Computed values

CuHg2AsSe4 (Cm) by r2SCAN meta-GGA => cell volume per atom 27 Å³ per atom
NaCrVO4 (No. 74) by r2SCAN meta-GGA => cell volume per atom 11 Å³ per atom
CdCr2TiO6 (No. 146) by r²SCAN+U => cell volume per atom 11 Å³ per atom
potassium antimony hexafluoride (No. 87) by PBE0 => cell volume per atom 23 Å³ per atom
NaTcO(AsO4) (No. 15) by r2SCAN meta-GGA => cell volume per atom 12 Å³ per atom
GdMgIr4 (No. 216) by r2SCAN meta-GGA => cell volume per atom 17 Å³ per atom
Sr2MnBi2 (No. 187) by r2SCAN meta-GGA => cell volume per atom 35 Å³ per atom
Sr2Pt2InH2 (C2/c), no spin by r2SCAN meta-GGA => cell volume per atom 19 Å³ per atom
InSb (P63/mmc) by r2SCAN meta-GGA => cell volume per atom 29 Å³ per atom [experiment: InSb (F-43m): volume = 34.12 Å³/atom (diffraction)]
K5As2O4(N3)3 (No. 8) by DFT-LDA => cell volume per atom 16 Å³ per atom
Lu3Pt5Sn2 (No. 194) by r2SCAN meta-GGA => cell volume per atom 19 Å³ per atom
Na2OsSbO6 (No. 155) by r²SCAN+rVV10 => cell volume per atom 11 Å³ per atom
RbCdIn2P3 (P3m1) by r2SCAN meta-GGA => cell volume per atom 27 Å³ per atom
Li2V3F8 (No. 22) by r²SCAN+rVV10 => cell volume per atom 12 Å³ per atom
NaLi3CrO5 (P-1) by r2SCAN meta-GGA => cell volume per atom 9 Å³ per atom
LiRu2Sn (No. 225) by r2SCAN meta-GGA => cell volume per atom 15 Å³ per atom
AlPuO2(OH)4·2H2O (No. 5) by r²SCAN+rVV10 => cell volume per atom 8 Å³ per atom
FrTlLu2Se4 (No. 166) by HSEsol => cell volume per atom 29 Å³ per atom
La2Au (No. 62) by r²SCAN+rVV10 => cell volume per atom 30 Å³ per atom
CaBiO2Cl (No. 54), NSP calculation by r²SCAN+rVV10 => cell volume per atom 21 Å³ per atom
FeVMoO7 (No. 146) by r²SCAN+U => cell volume per atom 17 Å³ per atom [experiment: FeVMoO7 (P-1): volume = 14.30 Å³/atom (153 K, diffraction)]
Ti3ZnGa3Al3 (Amm2) by r2SCAN meta-GGA => cell volume per atom 15 Å³ per atom
Ti2RuOs3Ge2 (No. 129) by r2SCAN meta-GGA => cell volume per atom 14 Å³ per atom
DyTiGe (No. 129) by GGA-PBE => cell volume per atom 21 Å³ per atom [experiment: volume = 20.63 Å³/atom (diffraction)]
Mg2SeI2 (Ibam) by r2SCAN meta-GGA => cell volume per atom 32 Å³ per atom
KLaMg7As6 (R3) by r2SCAN meta-GGA => cell volume per atom 24 Å³ per atom
Ag3Fe2O5 (No. 12) by r²SCAN+U => cell volume per atom 13 Å³ per atom
La4Rh3 (No. 220) by GGA-PBE => cell volume per atom 26 Å³ per atom [experiment: volume = 25.70 Å³/atom (diffraction)]
CsNaMn4P4 (No. 107) by r2SCAN meta-GGA => cell volume per atom 23 Å³ per atom
CeCo2Ni3 (No. 65) by r2SCAN meta-GGA => cell volume per atom 14 Å³ per atom
LiGeBO4 (No. 82) by GGA-PBEsol => cell volume per atom 10 Å³ per atom [experiment: volume = 9.99 Å³/atom (diffraction)]
LaYCu2Ge2 (No. 164) by r2SCAN meta-GGA => cell volume per atom 20 Å³ per atom